Calculated properties

wurtzite gallium(III) phosphide
functional: HSE06+D3(BJ)
theoretical band gap: 2.2 eV
measured: GaP (P63mc): band gap 2.19 eV (nanostructure, film, 10 K, photoluminescence excitation)

Ge$_2$Si in Pmn2$_1$, #31
functional: r²SCAN
theoretical band gap: 0.7 eV

NbW$_2$MoS$_8$ in Pmm2, #25
functional: r2SCAN+rVV10
theoretical band gap: 0.0 eV

CsLiTa2O6 in Fm-3m
functional: HSE
theoretical band gap: 3.4 eV

LaFe2P2 in I4/mmm
functional: PW91
theoretical band gap: 0.0 eV
measured: band gap 0 eV (a metal, no gap)

GaAl$_2$As$_3$ in Imm2, #44, (001) in-plane biaxial strain of +3%, no out-of-plane cell relaxation
functional: HSE06@PBE
theoretical band gap: 1.6 eV

CaHgCl3 in R3c
functional: GGA-PBEsol
theoretical band gap: 0.0 eV

TiSiS$_2$ in Pmm2, #25, +0.5% uniaxial deformation along [100]
functional: LDA
theoretical band gap: 0.0 eV